Crystal & Symmetry & System & Method & Remark & Result & experimental value \\
\hline
ilmenite FeTiO₃ & - & - & revPBE+D3, under hydrostatic pressure & - & K_0 187 GPa & bulk modulus 170 GPa (ilmenite) \\
Sr₂SnSe₅ & P2₁2₁2, #18 & after r2SCAN+rVV10 structural relaxation & r2SCAN+rVV10 with independent particles and HSE06's gap, where absorption reaches 1 per μm & by direct transitions alone, 0.22 eV above the indirect gap & calculated optical bandgap 1.97 eV & - \\
Co2SiO4 & Pnma & - & r²SCAN & - & calculated min. direct gap 1.35 eV & - \\
K3B6O10Cl & R3m & - & LAK & - & cell volume per atom 12.9 A^3/atom & volume 12.91 Å³/atom (293 K, diffraction) \\
rock-salt SnTe & Fm-3m & on the r2SCAN structure & B3LYP & - & calculated band gap 0.76 eV & band gap 0.3 eV (NaCl type) \\
TlHgCl₃ & Pnma, #62 & after r2SCAN+rVV10 structural relaxation & evGW0 & - & calculated band gap 4.57 eV & band gap 2.74 eV (single crystal, 292 K, optical absorption edge) \\
3C-SiC & F4̄3m, #216 & - & PET-MAD, harmonic, on a structure that the potential relaxed and DFT didn't & - & ν_TO(Γ) 755 cm^-1 & zone-centre TO phonon 796 cm⁻¹ (3C, bulk value) \\
rhombohedral Bi₂Se₃ & R3̄m, #166 & - & r²SCAN & - & elastic stiffness coefficient c33 18.4 GPa; elastic stiffness coefficient c44 8.6 GPa; elastic stiffness coefficient c66 27.7 GPa & - \\
wurtz-stannite Cu₂CdSiS₄ & - & - & HSEsol & - & calculated min. direct gap 2.36 eV & band gap 2.45 eV (orthorhombic) \\
triclinic Ag₂Mo₂O₇ & - & - & GGA-PBEsol & - & ε_inf 6.59 & - \\
orthorhombic CuGeO3 & Pmma & - & PBE+D3 & - & static ε_r 8.9 & - \\
orthorhombic perovskite LaGaO₃ & - & after r2SCAN+rVV10 structural relaxation & r²SCAN & of the electrons alone, at long wavelengths & index of refraction 2.15; optical anisotropy Δn 0.0377 & - \\
CaMg₂ & P6₃/mmc, #194 & - & HSE06+D3 & - & formation energy per atom -0.12 eV/atom & formation enthalpy -40.2 kJ/mol, or -0.139 eV/atom (Laves phase, 298 K, Sn solution calorimetry) \\
B2 YIr & Pm3̄m, #221 & - & RPBE & - & spin moment of iridium 0.00 μB & - \\
cubic perovskite KMnF₃ & Pm3̄m, #221 & - & vdW-DF-cx & - & elastic stiffness coefficient c33 114 GPa; elastic stiffness coefficient c44 24.4 GPa; elastic stiffness coefficient c66 24.4 GPa & C44 25.6 GPa (cubic, single crystal, Brillouin scattering) \\
HgIn2Te4 & I-42m & - & r²SCAN & - & formation energy per atom -0.41 eV/atom & - \\